First-principles data

1. LiMgAlF6 (space group P-31c): DFT (r2SCAN) theoretical band gap 8.94 eV
2. Y3CCl (space group C2/m): DFT (r2SCAN) theoretical band gap 0.00 eV
3. CdSc2O4 (space group Cmcm): DFT (r2SCAN) theoretical band gap 3.68 eV
4. YCrO4F (space group C2/m): hybrid DFT (HSE06) theoretical band gap 3.78 eV
5. Cu3Mg2SbO6 (space group R-3c): hybrid DFT (HSE06) theoretical band gap 2.50 eV
6. Be4B6O12S (space group I-43m): DD-r2SCANH theoretical band gap 10.82 eV
7. In2SnTa2O6 (space group Cmcm): r2SCAN+rVV10 theoretical band gap 0.00 eV
8. Tb2Ni6Al9Sn (space group P6/mmm): DFT (r2SCAN) (remark: 4f levels left out) theoretical band gap 0.00 eV
9. HfTiN2 (space group I41/amd): DFT (r2SCAN) theoretical band gap 0.00 eV
10. CsGe8H (space group P21/m): DFT (r2SCAN) theoretical band gap 0.39 eV
11. PbSn5O12 (space group Cmmm): an optimally tuned hybrid with spin-orbit coupling theoretical band gap 2.85 eV
12. Cd3ZnSe4 (space group P-43m): hybrid DFT (HSE06) theoretical band gap 1.70 eV
13. Ir3Bi2SeS (space group R3m): DFT (r2SCAN) theoretical band gap 0.00 eV
14. ZnGa2GeP4 (space group I-4): DD-r2SCANH with spin-orbit coupling theoretical band gap 1.68 eV
15. BiTiWO6 (space group R3): DFT (r2SCAN) theoretical band gap 0.00 eV
16. Ca2N (space group Pbcn): r2SCAN+rVV10 theoretical band gap 0.00 eV
17. TiPo2O6 (space group Pbcn): hybrid DFT (HSE06) theoretical band gap 3.45 eV
18. Rb3K3NaMg7H8F13 (space group Pmm2): TASK theoretical band gap 6.35 eV
19. La2Cu3Si5 (space group P4mm): DFT (PBEsol) theoretical band gap 0.00 eV
20. CaZnAsP (space group C2/m): hybrid DFT (HSE06) (remark: without spin-orbit coupling) theoretical band gap 0.00 eV
21. BeCdSi2P4 (space group I-4): hybrid DFT (HSE06) theoretical band gap 2.05 eV
22. α-KrF2: rev-vdW-DF2 theoretical band gap 2.78 eV
23. Cr2IrB6 (space group Cmcm): hybrid DFT (HSE06) theoretical band gap 0.00 eV
24. MgB12C2 (space group Imma): hybrid DFT (HSE06) theoretical band gap 2.94 eV
25. InTeSe (space group P21/c): HSE06 with spin-orbit coupling theoretical band gap 1.33 eV
26. ZnTiO3 (space group P21/c): r2SCANh theoretical band gap 4.11 eV; vs observed: ZnTiO3 (R-3): band gap 3.1 eV
27. MgAl2Se4 (space group I-4): hybrid DFT (HSE06) theoretical band gap 3.78 eV
28. Hf3Ti7O20 (space group P21/c): hybrid DFT (HSE06) theoretical band gap 3.65 eV
29. GaAlO3 (space group R32): hybrid DFT (HSE06) theoretical band gap 6.03 eV; vs observed: GaAlO3 (alloy, R-3c): band gap 6.45 eV (film, XPS energy-loss onset)
30. ZnBe2O3 (space group Imm2): hybrid DFT (HSE06) theoretical band gap 5.18 eV
31. B2AsP (space group I-42d): G0W0 with spin-orbit coupling theoretical band gap 2.00 eV
32. NaLi2In3Se3S3 (space group P31m): r2SCAN+rVV10 theoretical band gap 1.77 eV